Simulation summary

- MnRhP (manganese rhodium phosphide) (P6̄2m): r²SCAN magnetization M 1.09 μB per atom [experiment: saturation moment per atom = 1 μB (Fe2P type)]
- CdCu₂GeS₂Te₂ (Ama2): r²SCAN atomic volume 24.0 Å³ per atom
- Au-In-Sn-Bi compound AuIn₂SnBi (P3m1), +3% isotropic strain within the (0001) plane: r²SCAN+rVV10 N(E) within ~0.2 eV of EF 0.431 states/eV per atom
- Hf-Pd-Cu compound HfPdCu (I4mm), -0.5% isotropic strain within the (110) plane: HISS N(E) within ~0.2 eV of EF 0.262 states/eV per atom, ⟨vF⟩ 7.023 10⁵ m/s, total energy per atom referenced to zero strain 0.916 meV per atom, average in-plane stress (σxx + σyy)/2 (tensile > 0) -1.878 GPa
- Zn4NiAgGa2 (P4/mmm): SevenNet-l3i5 (machine-learned potential) (remark: doubtful: the cell is unstable against strain in DFT) elastic stiffness c11 90.36 GPa, elastic stiffness c12 83.50 GPa, elastic stiffness c13 85.20 GPa, elastic stiffness c33 167.8 GPa, elastic stiffness c44 20.53 GPa
- Lu-Ga-Al compound LuGa₂Al₂ (I4/mmm), under biaxial strain of +2% in the (001) plane, other dimensions fixed: HSE N(E) within ~0.2 eV of EF 0.311 states/eV per atom
- Hf-Mo-Ir compound Hf₄MoIr₃ (I4/mmm): MVS N(E) within ~0.2 eV of EF 0.345 states/eV per atom
- YbFe₂Ge₂ (ytterbium iron germanide) (I4/mmm), spins antiparallel between neighbouring (001) planes: GGA-PBEsol atomic volume 15.4 Å³ per atom
- BiTiF₆ (bismuth titanium fluoride) (R3̄), +0.75% uniaxial deformation along [0001]: PET-OMat-S (machine-learned potential) (remark: doubtful: it relaxed to a cell whose proportions differ from the given one's by over 8%) total energy per atom referenced to zero strain 0.051 meV per atom, longitudinal stress in uniaxial tension (+) or compression (−) 0.156 GPa
- Y₄Ir₇Ge₆ (yttrium iridium germanide) (Im3̄m): vdW-DF3-opt1 atomic volume 17.0 Å³ per atom
- Nb-Au compound Nb₄Au (Fmmm), -1.2% uniaxial deformation along [001]: PET-OMAD-S (machine-learned potential) total energy per atom referenced to zero strain 0.918 meV per atom, longitudinal stress in uniaxial tension (+) or compression (−) -1.397 GPa
- B11 AgTi, +0.8% uniaxial deformation along [110]: GGA-PBEsol atomic volume 16.6 Å³ per atom [experiment: unstrained AgTi (P4/mmm): volume = 17.17 Å³/atom (diffraction)]